Within hybrid DFT (HSE06), LiNbS3 [R-3] is found to have an E_form of -1.08 eV/atom. Within DFT (r2SCAN), LaTi2BiO6 [I4mm] is found to have an average volume per atom of 15.7 Å^3/atom. MoGe₂ [P6₂22, hexagonal] ((0001) plane strained biaxially by +1.5%, remaining dimensions unchanged) was studied in hybrid DFT (HSE06), where its ΔE vs. the undeformed cell equals 8.318 meV per atom and its direction-averaged in-plane stress σip (positive for tension) equals 5.737 GPa. Pb₂MgSi₂O₇ [P4̄2₁m, tetragonal] (using the Ca₂MgSi₂O₇ cell parameters) was studied in DFT (PBEsol), where its average nearest-neighbor distance equals 1.747 Å and its mean bond length between the Pb site and its 8 nearest neighbours equals 2.617 Å. WRh₂Al [P4/mmm, tetragonal] was studied in DFT (PBEsol), where its average volume per atom equals 13.9 Å^3/atom. Hf₂FePtSb₂ [I4̄2d, tetragonal] ((001) plane strained biaxially by +2.4%, remaining dimensions unchanged) was studied in DFT (r2SCAN), where its calculated minimum vertical band gap equals 1.172 eV. Within hybrid DFT (HSE06), BaCuO₂ [Cmmm, orthorhombic] (uniaxially strained by -0.8% along [010]) is found to have an average volume per atom of 15.2 Å^3/atom. Within PET-MAD-S 1.6+D3(BJ) (machine-learned potential), AgAlTe2 [I-42d] (+1.5% biaxial strain in the (100) plane) is found to have a ΔE vs. the undeformed cell of 1.835 meV per atom and a direction-averaged in-plane stress σip (positive for tension) of 0.658 GPa. Within hybrid DFT (HSE06), MgAg₂TeSe₄ [Imma, orthorhombic] is found to have a D(E) averaged from about 0.4 eV below to about 0.4 eV above EF of 0.135 states/eV per atom. PbO [P63mc] was studied in LC-ωPBE, where its calculated Eg equals 6.50 eV. As measured, PbO (α-PbO litharge, tetragonal, P4/nmm) has a band gap of 1.92 eV. C₂₂H₁₄N₂ [P2₁/c, monoclinic] (under 4 GPa pressure) was studied in MACE-MPA-0+D3(BJ) (machine-learned potential), where its average volume per atom equals 8.2 Å^3/atom. Measurements on C22H14N2 (P21/c) at ambient pressure find a volume of 9.59 Å³/atom (293 K, diffraction). Within DFT (PBEsol), Fe₄PtPd [F4̄3m, cubic] (uniaxially strained by +2% along [001]) is found to have a net magnetic moment μ of 1.66 μB/atom. Within optB88-vdW, Ca2Ag5Al2 [P4/mmm] (remark: doubtful) is found to have a D(E) averaged from about 0.2 eV below to about 0.2 eV above EF of 0.483 states/eV per atom. Within rVV10, Sc₂SeO₅ [Aem2, orthorhombic] is found to have an average volume per atom of 12.7 Å^3/atom. rhombohedral Se [R3̄, rhombohedral] (under 4.5 GPa pressure) was studied in PET-OMat-S+D3(BJ) (machine-learned potential), where its average volume per atom equals 22.2 Å^3/atom. Measurements on Se (R-3) at ambient pressure find a volume of 27.51 Å³/atom (diffraction). Within DFT (r2SCAN), Ge₄Sn₄S₂Te₅Se [P2/m, monoclinic] (+1.5% (001) biaxial strain) is found to have a ΔE vs. the undeformed cell of 2.871 meV per atom and a direction-averaged in-plane stress σip (positive for tension) of 1.203 GPa.